DFT results

According to HSE06 hybrid DFT, hcp Ag in P63/mmc (+2.25% shear strain between [11-20] and [0001]) (remark: without LO-TO splitting) has a highest zone-center phonon frequency of 162 cm⁻¹.
At the HSE06 hybrid DFT level, Cd$_{3}$Mg$_{2}$S$_{3}$Te$_{2}$ in R3m (uniaxial [11$\bar{2}$0] strain of -0.8%) (remark: without LO-TO splitting) shows a highest zone-center phonon frequency of 369 cm⁻¹.
According to SevenNet-0 (machine-learned potential), Hg$_{3}$CdS$_{4}$ in R3m (pressure: 0.5 GPa) (remark: without LO-TO splitting) has a highest zone-center phonon frequency of 274 cm⁻¹.
At the SOGGA level, Nb2H in C222 (remark: without LO-TO splitting) shows a highest zone-center phonon frequency of 1454 cm⁻¹.
At the SevenNet-l3i5 (machine-learned potential) level, Lu2InSn3O6 in C2/m (-3% biaxial strain in the (010) plane, other dimensions held) (remark: without LO-TO splitting) shows a highest zone-center phonon frequency of 538 cm⁻¹.
At the DFT (PBEsol) level, GaAu$_{2}$Y$_{3}$ in P4/mmm (uniaxial [100] strain of +0.75%) (remark: without LO-TO splitting) shows a highest zone-center phonon frequency of 168 cm⁻¹.
According to DFT (PBEsol), BaLiN in I4mm (remark: without LO-TO splitting) has a highest zone-center phonon frequency of 618 cm⁻¹.
At the DFT (PBEsol) level, Pt$_{9}$Mn$_{2}$Hf in P$\bar{3}$m1 (remark: without LO-TO splitting) shows a highest zone-center phonon frequency of 208 cm⁻¹.
According to DFT (PBEsol), Pd$_{2}$V in Cmcm (at the lattice parameters of VCu$_{2}$) (remark: without LO-TO splitting) has a highest zone-center phonon frequency of 332 cm⁻¹.
At the PET-OMAD-S+D3(BJ) (machine-learned potential) level, mercury gallium selenide in P$\bar{4}$2m (remark: without LO-TO splitting) shows a highest zone-center phonon frequency of 263 cm⁻¹.
According to rev-vdW-DF2, 1T-palladium diselenide (pressure: 20 GPa) (remark: without LO-TO splitting) has a highest zone-center phonon frequency of 261 cm⁻¹. When PdSe2 (orthorhombic puckered pentagonal layered, Pbca) at ambient pressure is measured, the highest zone-centre phonon is 271.5 cm⁻¹ (300 K, Raman).
At the r2SCAN meta-GGA level, Hg$_{4}$Cd$_{2}$Se$_{3}$S$_{3}$ in P1 (remark: without LO-TO splitting) shows a highest zone-center phonon frequency of 274 cm⁻¹.
According to r2SCAN meta-GGA, SnKH in Ama2 (-2% (001) biaxial strain) (remark: without LO-TO splitting) has a highest zone-center phonon frequency of 1544 cm⁻¹.
At the r2SCAN meta-GGA level, In3Ga2AlSb6 in C222 (remark: without LO-TO splitting) shows a highest zone-center phonon frequency of 300 cm⁻¹.
According to AM05, antiperovskite PbSr$_{3}$O (-2% (110) biaxial strain) (remark: without LO-TO splitting) has a highest zone-center phonon frequency of 280 cm⁻¹.
At the DFT (PBEsol) level, Cu$_{2}$BaSiS$_{3}$Se in P1 (remark: without LO-TO splitting) shows a highest zone-center phonon frequency of 506 cm⁻¹.
According to PET-OMat-S (machine-learned potential), Ni$_{2}$TiHfGe$_{4}$ in P4mm (pressure: 10 GPa) (remark: without LO-TO splitting) has a highest zone-center phonon frequency of 295 cm⁻¹.
At the GFN1-xTB (tight binding) level, SiGe in P3m1 (at 6 GPa) (remark: without LO-TO splitting) shows a highest zone-center phonon frequency of 375 cm⁻¹. Measurements on Si0.5Ge0.5 (diamond-type random alloy, Fd-3m) find a highest zone-centre phonon of 490 cm⁻¹ (film, 300 K, Raman scattering).
According to r2SCAN meta-GGA, tantalum phosphide in I4$_{1}$md (+0.8% (001) biaxial strain) (remark: without LO-TO splitting) has a highest zone-center phonon frequency of 409 cm⁻¹. In experiments on unstrained TaP (non-centrosymmetric body-centred tetragonal (NbAs type), I41md), the highest zone-centre phonon is 410.9 cm⁻¹ (single crystal, 300 K, polarized micro-Raman).
At the r2SCAN meta-GGA level, Mo$_{4}$W$_{3}$Ta in Pmmm ((100) in-plane biaxial strain of +1.5%, no out-of-plane cell relaxation) (remark: without LO-TO splitting) shows a highest zone-center phonon frequency of 250 cm⁻¹.
At the DFT (PBEsol) level, MoMgSrBaO$_{6}$ in F$\bar{4}$3m (remark: without LO-TO splitting) shows a highest zone-center phonon frequency of 803 cm⁻¹.
According to r2SCAN meta-GGA, Au$_{2}$Nb in P6/mmm (pressure: 12 GPa) (remark: without LO-TO splitting) has a highest zone-center phonon frequency of 192 cm⁻¹.
According to r2SCAN meta-GGA, PtW in Pmma (remark: without LO-TO splitting) has a highest zone-center phonon frequency of 186 cm⁻¹.
According to DFT (PBEsol), Al$_{3}$GaSb$_{2}$Bi$_{2}$ in Fmm2 (uniaxial [010] strain of -3%) (remark: without LO-TO splitting) has a highest zone-center phonon frequency of 320 cm⁻¹.
According to r²SCAN+D3(BJ), BaMgBiF in P4/nmm (+2% biaxial strain in the (001) plane) (remark: without LO-TO splitting) has a highest zone-center phonon frequency of 267 cm⁻¹.
At the WC level, copper indium telluride in I$\bar{4}$2d (remark: without LO-TO splitting) shows a highest zone-center phonon frequency of 177 cm⁻¹.
According to DFT (PBEsol), ZrPd2Al in Fm-3m (on the lattice of ZrPd2In) (remark: without LO-TO splitting) has a highest zone-center phonon frequency of 208 cm⁻¹.
According to SevenNet-0+D3(BJ) (machine-learned potential), BaZrN2 in I-42d (remark: without LO-TO splitting) has a highest zone-center phonon frequency of 776 cm⁻¹.
According to EAM (force field), MgNi5 in Cmmm (remark: without LO-TO splitting) has a highest zone-center phonon frequency of 393 cm⁻¹.
According to DFT (PBEsol), Cu3Ni3Sn2 in Fmmm (-3% biaxial strain in the (100) plane) (remark: without LO-TO splitting) has a highest zone-center phonon frequency of 267 cm⁻¹.
At the MACE-MPA-0 (machine-learned potential) level, Ru$_{2}$GeO in R3m (remark: without LO-TO splitting) shows a highest zone-center phonon frequency of 276 cm⁻¹.
At the SevenNet-0 (machine-learned potential) level, Al$_{2}$MoNaF$_{6}$ in Fm$\bar{3}$m (at the lattice parameters of NaMoTl$_{2}$F$_{6}$) (remark: without LO-TO splitting) shows a highest zone-center phonon frequency of 486 cm⁻¹.